We ran r²SCAN on CaCu5-type SrCu5 (space group P6/mmm) (+1.5% biaxial strain in the (0001) plane) and found that its lattice parameter along the a axis is 5.322 Å, its unit cell dimension c is 3.921 Å, its D$_{calc}$ is 6.997 g/cm^3, its average nearest-neighbor distance is 2.588 Å, its shortest bond length from Cu to its first coordination sphere is 2.491 Å and its largest Cu–ligand distance in the first coordination shell is 2.661 Å. As measured, unstrained SrCu5 (P6/mmm) has a = 5.261, c = 4.058 Å (diffraction).

We ran PET-OMAD-S (machine-learned potential) on ZrTiN$_{2}$ (space group P$\bar{6}$m2) (initial space group P$\bar{6}$m2) and found that its E$_{form}$ is -1.85 eV per atom.

When CdPb$_{2}$Te$_{3}$ (space group P$\bar{3}$m1) is calculated with SevenNet-l3i5 (machine-learned potential) (remark: without LO-TO splitting), the ω$_{max}$(Γ) is 114 cm⁻¹.

When 10H-zinc sulfide (space group P6$_{3}$mc) (+3% strain applied along the [11$\bar{2}$0] axis) is calculated with PET-OMat-S (machine-learned potential), the strain energy is 5.084 meV/atom and the applied uniaxial stress (σ > 0 for tension) is 2.606 GPa.

We ran LDA on rutile germanium dioxide (space group P4$_{2}$/mnm) (+1.5% shear deformation between [110] and [001]) and found that its effective mass of electrons is 0.26 mₑ.

When lead bromide (PbBr$_{2}$) (space group Cmce) is calculated with GW (G₀W₀@PBE), the theoretical min. direct gap is 3.756 eV. In the lab, PbBr2 (Pnma) shows a band gap of 4.1 eV (8 K, two-photon excitation spectroscopy).

When Hf$_{5}$Nb$_{3}$ (space group Pm) is calculated with LDA, the Hf-site bond length averaged over the 12 nearest neighbours is 3.037 Å.

We ran r²SCAN+D3(BJ) on CdZnCl$_{4}$ (space group C2/m) and found that its lowest q = 0 optical phonon frequency ν$_{opt}$ (minus sign if imaginary) is 60.16 cm⁻¹.

When WMoN$_{2}$ (space group Pmc2$_{1}$) ((010) in-plane biaxial strain of -2.4%, no out-of-plane cell relaxation) is calculated with GGA-PBEsol, the average nearest-neighbor distance is 2.115 Å, the shortest bond length from W to its first coordination sphere is 2.111 Å and the largest W–ligand distance in the first coordination shell is 2.142 Å.

We ran GGA-PBEsol on alpha-magnesium bismuthide (space group P$\bar{3}$m1) and found that its lowest q = 0 optical phonon frequency ν$_{opt}$ (minus sign if imaginary) is 53.14 cm⁻¹.

When zinc-blende ZnTe is calculated with PBE+D3, the volume is 28.8 Å³ per atom. In experiments on it, the volume is 28.22 Å³/atom (diffraction).

When CdHg$_{4}$ZnTe$_{6}$ (space group Cm) is calculated with rVV10 (remark: doubtful: it includes the strain energy of another functional's geometry), the E$_{form}$ is -0.14 eV per atom.